According to DFT (r2SCAN), tetragonal ordered Zr3Ge0.5Si0.5 (space group P-4) has an average formation energy E_f for a vacancy set of 2.51 eV.
In the lab, La2NiO4 (phase not stated) shows a band gap of 4.0 eV. At the r²SCAN+U level, La2NiO4 (space group P42/ncm) shows a calculated E_gap of 2.53 eV.
In experiments on CuWO4 (P-1), the density is 7.5 g/cm³ (298 K). At the r²SCAN+U level, CuWO4 (space group Cmmm) shows a theoretical density of 7.50 g/cm3 and a ΔE vs. competing phases of 90 meV per atom.
According to r²SCAN+rVV10, trigonal Y2HfO4F2 (space group P-3m1) has a shear modulus of 81 GPa and an elastic modulus of 210 GPa.
According to hybrid DFT (HSE06), monoclinic AlTaO4 (aluminum tantalum oxide) (space group P2/c) has a calculated minimum direct energy gap of 5.54 eV and a calculated band gap in the presence of spin-orbit coupling of 5.28 eV.
According to DFT (r2SCAN), a (001)-oriented surface of monoclinic Cr8MnNi3 intermetallic (space group C2/m) has a surface energy σ of 2.10 J m-2.
According to DFT (r2SCAN), trigonal Ni9Cu3O (nickel copper oxide) (space group P-31m) has a volume of 10.6 A^3/atom.
At the DFT (r2SCAN) level, a (110)-oriented surface of tetragonal HfZr2Si (hafnium zirconium silicide) (space group P42/n) shows a surface energy σ of 1.91 J m-2.
At the r²SCAN+rVV10 level, the triclinic Sr4Sm4Ga3AlO16 (001) surface (space group P-1) (against: CdTe) (remark: 4f levels left out) shows an ionisation potential from a semi-local functional of 4.66 eV and an E_vac − E_CBM (semilocal DFT) of 0.17 eV.
According to hybrid DFT (HSE06), CaScTiO4F (space group Pnma) has a heat of formation of -3.49 eV atom⁻¹.
According to r²SCAN+rVV10, a (010)-oriented surface of monoclinic AgCdAlTe3 (silver cadmium aluminum telluride) (space group Cm) has a valence band maximum below the vacuum level of 5.43 eV.
At the r²SCAN+rVV10 level, triclinic GdAg14Cd6GaSn6Te14Se14 (space group P1) shows a shear modulus of 12 GPa and an elastic modulus of 34 GPa.
At the DFT (r2SCAN) level, the gamma-MoC (30-31) surface shows a surface energy σ of 3.48 J m-2.
At the r²SCAN+rVV10 level, monoclinic As2TeSe2 (space group C2/m) shows a volume of 26.1 A^3/atom.
In experiments on Fe(SCN)2 (C2/m), the band gap is 3.2 eV (powder, diffuse reflectance). According to hybrid DFT (HSE06), monoclinic Fe(SCN)2 (space group C2/m) has a calculated E_gap of 2.92 eV.
According to DFT (r2SCAN), Y2Zr5O13 (space group P-1) has a volume of 12.1 A^3/atom.
According to r²SCAN+U, scaled to measurement, tetragonal CaCdBe2F8 (calcium cadmium beryllium fluoride) (space group I-4m2) has a r²SCAN+U emission energy E_em of Mn²⁺ of 2.61 eV.
According to r²SCAN+rVV10, a (0001)-oriented surface of trigonal ZrTe3 (zirconium telluride) (space group P-3m1) has a valence band maximum below the vacuum level of 5.24 eV.
According to r²SCAN+rVV10, orthorhombic RbKLi2O2 (rubidium potassium lithium oxide) (space group Pcca) has a total magnetic moment per atom of 0.00 Bohr magnetons per atom.
At the DFT (r2SCAN) level, a (110)-oriented surface of cubic Fe4Co3Ir intermetallic (space group Im-3m) shows a surface energy σ of 2.47 J m-2.
According to r²SCAN, harmonic, cubic Tl3PaF8 (thallium protactinium fluoride) (space group Pm-3m) has a frequency of the lowest-lying optic mode at the Brillouin-zone centre (r²SCAN, imaginary taken as negative) of 43 1/cm, a frequency of the top phonon branch at Γ at the r2SCAN level, ignoring LO-TO splitting of 514 1/cm, a lowest phonon frequency at cell-doubling wave vectors from r2SCAN (negative values denote imaginary modes) of -30 1/cm, a largest-magnitude imaginary frequency in the r2SCAN phonon spectrum (shown as negative, 0 if none) of -30 1/cm and a maximum phonon frequency (r2SCAN) of 514 1/cm.
At the DFT (r2SCAN) level, a (01-15)-oriented surface of rhombohedral Zr4Mn3Fe3Co2 intermetallic (space group R-3m) shows a surface energy σ of 2.35 J m-2.
According to DFT (r2SCAN), a (001)-oriented surface of orthorhombic Ag5Ga6O12 (silver gallium oxide) (space group Pmmn) has a workfunction of 6.01 eV.
At the r²SCAN+rVV10 level, the (100) surface of AgSbS (space group Pnma) shows a valence band maximum below the vacuum level of 4.83 eV.
At the DFT (r2SCAN) level, hexagonal Ti3Au2C2 (titanium gold carbide) (space group P63mc) shows a K_0 of 174 GPa.
According to r²SCAN+rVV10, the tetragonal scheelite BiVO4 (112) surface has a surface energy σ of 0.71 J m-2.
At the DFT (r2SCAN) level, orthorhombic NaNb2O5 (sodium niobium oxide) (space group Cmcm) shows a theoretical density of 4.51 g/cm3, a ΔE vs. competing phases of 77 meV per atom, an atomisation energy per atom of 6.21 eV atom⁻¹ and a total density of states (TDOS) at E_F of 0.18 per eV per atom.
At the DFT (r2SCAN) level, the kyanite-type Al2GeO5 (1-10) surface shows a surface energy σ of 1.44 J m-2.
At the the study of doping limits (r²SCAN+rVV10, against HSE06's band edges) level, rhombohedral RbKSn2O3 (rubidium potassium tin oxide) (space group R-3m) shows a p-type Fermi level limit above E_v of -0.81 eV and an n-type doping limit below the CBM of -0.02 eV.
At the hybrid DFT (HSE06) level, cubic Ba2XeO6 (space group Fm-3m) shows a calculated minimum direct energy gap of 4.00 eV and a calculated band gap in the presence of spin-orbit coupling of 4.01 eV.
According to DFT (r2SCAN), a (20-1)-oriented surface of monoclinic WGe2 (tungsten germanide) (space group C2/m) has a workfunction of 4.34 eV.
At the DFT (r2SCAN) level, hexagonal InZr3N2 (indium zirconium nitride) (space group P63/mmc) shows a theoretical density of 7.39 g/cm3, a ΔE vs. competing phases of 26 meV per atom, an atomisation energy per atom of 6.28 eV atom⁻¹ and a total density of states (TDOS) at E_F of 0.48 per eV per atom.